Within HSE06, MgHg2CdS4 [I-42m] is found to have a computed Eg^dir of 1.73 eV.
CuGe12Si16As3 [P1] was studied in HSE06, where its computed Eg^dir equals 0.73 eV and its computed band gap including spin-orbit coupling equals 0.48 eV.
Sm3GaO6 [Cmc2_1] was studied in HSE06 (remark: 4f levels left out), where its computed Eg^dir equals 5.47 eV.
Within HSE06, NiHg7As8P8 [P1] is found to have a computed Eg^dir of 0.43 eV.
Within HSE06, Rb2Ca2O3 [P2_1/c] is found to have a computed Eg^dir of 3.92 eV, a computed band gap including spin-orbit coupling of 3.85 eV, a crystal density of 3.41 g/cc and an E_hull (compound itself excluded from the hull) of 45 meV/atom.
KNaGdNbO5 [P4/nmm] was studied in HSE06, where its computed Eg^dir equals 4.73 eV.
When La4O4Se3 (Amm2) is measured, the band gap is 1.9 eV (powder, diffuse reflectance), the band gap is 1.89 eV (diffuse reflectance) and the density is 6.18 g/cm³ (X-ray density). La4O4Se3 [Amm2] was studied in HSE06, where its computed Eg^dir equals 2.44 eV, its computed band gap including spin-orbit coupling equals 2.39 eV, its crystal density equals 6.14 g/cc and its E_hull (compound itself excluded from the hull) equals -34 meV/atom.
Within HSE06, RbSbS2 [P-1] is found to have a computed Eg^dir of 2.71 eV and a computed band gap including spin-orbit coupling of 2.67 eV.
Ag2CdGeTeS3 [Cm] was studied in HSE06, where its computed Eg^dir equals 1.19 eV.
Mg2PbSnP4 [I-4] was studied in HSE06, where its computed Eg^dir equals 1.48 eV.
Ba2NdTaO6 [Fm-3m] was studied in r2SCAN (remark: 4f levels left out), where its computed Eg^dir equals 3.92 eV.
MgSnSb2 [I-42d] was studied in HSE06, where its computed Eg^dir equals 0.98 eV, its computed band gap including spin-orbit coupling equals 0.77 eV, its crystal density equals 4.63 g/cc and its E_hull (compound itself excluded from the hull) equals 4 meV/atom.
Within HSE06, CuCd2AlTe4 [I-42m] is found to have a computed Eg^dir of 1.83 eV and a computed band gap including spin-orbit coupling of 1.57 eV.
NaMgP [P4/nmm] was studied in HSE06, where its computed Eg^dir equals 2.42 eV.
Within HSE06, YAuO2 [R-3m] is found to have a computed Eg^dir of 3.61 eV and a computed band gap including spin-orbit coupling of 3.33 eV.
BaSbSe2F [P-1] was studied in HSE06, where its computed Eg^dir equals 2.11 eV.
Within HSE06+D3, Li2CdSnTe4 [I-42m] is found to have a computed Eg^dir of 1.73 eV, a computed band gap including spin-orbit coupling of 1.39 eV, a crystal density of 5.15 g/cc and an E_hull (compound itself excluded from the hull) of 27 meV/atom.
Measurements on LiGe2N3 (Cmc21) find a band gap of 3.9 eV (powder, diffuse reflectance) and a band gap of 4.16 eV. Within HSE06, LiGe2N3 [Cmc2_1] is found to have a computed Eg^dir of 4.43 eV, a computed band gap including spin-orbit coupling of 4.43 eV, a crystal density of 4.87 g/cc and an E_hull (compound itself excluded from the hull) of -114 meV/atom.
As measured, In2Se3 (P61) has a band gap of 1.81 eV (γ). γ-In2Se3 [P61] was studied in HSE06, where its computed Eg^dir equals 1.96 eV.
As measured, InO(OH) (Pmn21) has an optical gap of 3.7 eV (at an unstated temperature, by diffuse reflectance, on a powder). InO(OH) [Pmn2_1] was studied in HSE06, where its computed Eg^dir equals 3.53 eV and its computed band gap including spin-orbit coupling equals 3.53 eV.
Within HSE06, ZnGa2SiP4 [I-42m] is found to have a computed Eg^dir of 2.14 eV and a computed band gap including spin-orbit coupling of 2.12 eV.
Within HSE06, CdCN2 [I-42d] is found to have a computed Eg^dir of 4.11 eV and a computed band gap including spin-orbit coupling of 3.78 eV.
Cu2MgGeSe4 [Pmn2_1] was studied in HSE06, where its computed Eg^dir equals 1.40 eV, its computed band gap including spin-orbit coupling equals 1.35 eV, its crystal density equals 4.88 g/cc and its E_hull (compound itself excluded from the hull) equals -4 meV/atom.
Within HSE06, CuGe2As3 [Cc] is found to have a computed Eg^dir of 0.16 eV and a computed band gap including spin-orbit coupling of 0.05 eV.